[HISS] ZnRu6V5 in Cmmm, (010) face, d_slab = 12.6 Å: D(E) averaged from about 0.2 eV below to about 0.2 eV above E_F = 0.516 states/eV per atom
[PBEsol] BiAg5Mg4 in P4/mmm, bismuth-site manganese, 1/4 substitution: spin polarisation near the Fermi level = -11.39 %, total spin moment per cell = 4.392 μB, largest local spin magnetic moment μ_spin = 4.183 μB
[PBEsol] trirutile Ta2NiO6, nickel-site magnesium, 1/4 substitution: substitution energy E_sub = -4.71 eV
[HISS] NaGeP in P63mc, (11-20) face, d_slab = 9.0 Å (remark: doubtful: it includes the strain energy of another functional's geometry): specific surface energy = 0.82 J m⁻²
[HSE06] Al2Cu2PdIrTi2 in P-4m2, palladium-site lithium, 1/4 substitution (remark: doubtful: it includes the strain energy of another functional's geometry): substitution energy E_sub = 2.31 eV
[TM] InSiTe3 in C2/m, sheet, 1 layer: theoretical electronic band gap = 1.02 eV
[HSE06] CaSrNCl in R3m, (11-20) face, d_slab = 3.7 Å: theoretical electronic band gap = 1.67 eV
[vdW-DF-cx] Pb4Ag3LiTe4F4 in I-42m (remark: doubtful: it includes the strain energy of another functional's geometry): alloy formation enthalpy from the P4/nmm parent compounds AgPbTeF and LiPbTeF = -0.091 meV/atom
[PBEsol] Ga2BN2P in Imm2: hole conductivity effective mass (directional harmonic mean) = 0.343 m_e, isotropic shear modulus μ (Hill approximation) = 110.3 GPa, polycrystalline Young's modulus (Hill) = 273.4 GPa, ν (Hill average) = 0.239, v_L (polycrystal) = 8.008 km s⁻¹, transverse acoustic velocity v_T in polycrystalline form = 4.689 km s⁻¹
[r2SCAN+SOC] GdKS2 in R-3m, neutral vacancy on the gadolinium sublattice, cell size N_atoms = 28 (remark: doubtful): total spin moment per cell = 38.87 μB, largest local spin magnetic moment μ_spin = 6.736 μB, largest absolute orbital contribution to an atom's magnetic moment = 0.004 μB
[PBEsol] Sc4GeS2 in P21/m, Al substituting for Ge, 1 in 4: substitution energy E_sub = 1.36 eV
[HISS] MgCu4P2, (001) film, about 9 Å thick (on the ordered crystal's own axes), with Ca for the outermost Mg: theoretical electronic band gap = 0.00 eV
[HSE06] D022 Al3Ti, aluminum-site zirconium (site 1 of 2), 1/27 substitution (remark: doubtful: it includes the strain energy of another functional's geometry): substitution energy E_sub = 0.47 eV
[rev-vdW-DF2] Zr3TiSe8 in R-3m, sheet, 2 layers: cleaving energy = 0.32 J m⁻²
[r2SCAN] Sn4AgPd2 in R-3m: D(E) averaged from about 0.4 eV below to about 0.4 eV above E_F = 0.366 states/eV per atom
[HSE06] ilmenite-type TiZnO3, zinc-site indium, 1/8 substitution: theoretical widest gap in the density of states around E_F = 3.795 eV, theoretical occupied-unoccupied gap = 0.860 eV, total spin moment per cell = 1 μB, largest local spin magnetic moment μ_spin = 0.554 μB [measured: undoped TiZnO3 (R-3): band gap 3.06 eV]
[PET-MAD-S 1.6 (machine-learned potential)] antiperovskite InSc3N: atomic volume = 17.7 Å³ per atom [measured: volume 17.60 Å³/atom (diffraction)]
[PBEsol+D3(BJ)] La2O3 in R-3c, (0001) face, d_slab = 10.3 Å (remark: doubtful: it includes the strain energy of another functional's geometry): specific surface energy = 1.54 J m⁻²
[rMS-RPBEl] Th2S2SeH2, atomically thin sheet: electron affinity χ = 4.20 eV
[r2SCAN+rVV10] Al2Pd in Fm-3m, palladium-site cadmium, 1/16 substitution (remark: doubtful): D(E) averaged from about 0.4 eV below to about 0.4 eV above E_F = 0.311 states/eV per atom
[r2SCAN] Cs2Te3 in Cmc21, (110) surface, 20.6 Å film: nearest-neighbor distance averaged over all atoms = 3.209 Å, separation of the film's two opposite outermost atomic planes = 20.26 Å, minimum interatomic distance = 2.765 Å
[HSE06] FeSeS in P21/c: atomic volume = 15.0 Å³ per atom
[r2SCAN] Pt2AgCuAl4 in Pmm2, Cd substituting for Al (site 4 of 4), 1 in 16: substitution energy E_sub = 0.77 eV
[N12] rhombohedral FeBiO3, iron-site antimony, 1/8 substitution (remark: doubtful: it includes the strain energy of another functional's geometry): substitution energy E_sub = -0.30 eV
[LDA] Sn3TeSe8 in R-3m, atomically thin sheet, 1L: electron affinity χ = 5.47 eV
[LDA] GaIn3TeSe3 in Pm, atomically thin sheet, 1L (remark: doubtful): IP = 5.84 eV
[HSE06] TlI3 in Pnma, (010) face, d_slab = 9.3 Å: electron affinity χ = 4.17 eV
[r2SCANh] double perovskite Sr2AlTaO6 in Fm-3m, Cd substituting for Ta, 1 in 4: theoretical widest gap in the density of states around E_F = 4.035 eV, theoretical occupied-unoccupied gap = 0.000 eV, total spin moment per cell = 3 μB, largest local spin magnetic moment μ_spin = 0.329 μB
[PET-OMAD-S (machine-learned potential)] InPd3 in Pm-3m: atomic volume = 15.6 Å³ per atom
[HSE06] Al5Co2 in P63/mmc, cobalt-site iridium (12-fold site), 1/8 substitution (remark: doubtful: it includes the strain energy of another functional's geometry): substitution energy E_sub = -1.94 eV
[PBEsol] AlCoVTi in F-43m, (110) face, d_slab = 8.4 Å: largest local spin magnetic moment μ_spin = 2.089 μB
[WC] InAu2Sr in P63/mmc, (10-10) face, d_slab = 12.4 Å: D(E) averaged from about 0.2 eV below to about 0.2 eV above E_F = 0.488 states/eV per atom